MgCdS2 (P3m1) by rMS-RPBEl → calculated band gap 2.36 eV
Ca2Si3O8 (C2/m) by B3PW91 → onset of strong absorption (10 per μm) 8.126 eV, reflectance at 589 nm 6.706 %, refractive index at 589 nm 1.699, extinction coefficient at 589 nm 0.000, refractive index at 193 nm 1.858, extinction coefficient at 193 nm 0.000
C4Ca3Co (C2/m) by HSEsol → density of states within about 0.2 eV of the Fermi level 0.202 states/eV per atom
SrAuAs (P-6m2), at 2 GPa by r2SCAN+D4 → calculated band gap 0.00 eV
CaF2 (Fm-3m), uniaxial [111] strain of +1%, laterally clamped by DD-r2SCANH → calculated band gap 12.63 eV [lab value: unstrained CaF2 (Fm-3m): band gap = 12.0 eV]
AcBiCd2O6 (R3), -3.6% biaxial strain parallel to (0001) by HSE06 → calculated band gap 2.39 eV
In2Mg (I4/mmm) by PBEsol (remark: without LO-TO splitting) → highest zone-center phonon frequency 184 cm⁻¹
Ca3HfMn2O9 (P-3m1) by HSE06 → density 5.415 g/cm³, mean distance to the nearest neighbour 2.008 Å, lattice constant a 5.393 Å, lattice constant c 6.727 Å, mean distance from the Ca site to its 12 nearest neighbours 2.718 Å
anorpiment (As2S3) (P-1), at 1 GPa by PBEsol+D3(BJ) (remark: doubtful: it relaxed to a cell whose proportions differ from the given one's by over 8%) → hole mass (harmonic mean over directions) 0.888 m_e
F2SnSr3 (Cmcm), at 1 GPa by PET-OMat-S (machine-learned potential) → volume 27.4 Å³ per atom
Cs2NaScCl6 double perovskite (Fm-3m), -1% biaxial strain in the (001) plane by r2SCAN → volume 28.6 Å³ per atom
CNb6 (P-31m), in the Zr6C lattice by r2SCAN → calculated band gap 0.00 eV